First-principles data

ZrHfBa2O6 (space group P4/mmm)
functional: revTPSS
remark: doubtful: it includes the strain energy of another functional's geometry
formation energy: -3.40 eV atom⁻¹

InGa3O6 (space group R3)
functional: HSE06@PBE
calculated E_g (direct): 3.892 eV
expt.: In0.5Ga1.5O3 (alloy, monoclinic beta-Ga2O3 type (dominant), C2/m): band gap 4.55 eV (film)

Ga4Mn (space group Im-3m)
functional: LDA (VWN)
magnetization M: 0.00 μB per atom

In2Sc3N5 (space group R-3m)
functional: PET-MAD-S 1.6 (machine-learned potential)
VRH shear modulus G: 123.3 GPa
polycrystalline Young's modulus (Hill): 305.2 GPa
C11: 391.7 GPa
C12: 105.0 GPa
C13: 90.82 GPa
C33: 387.0 GPa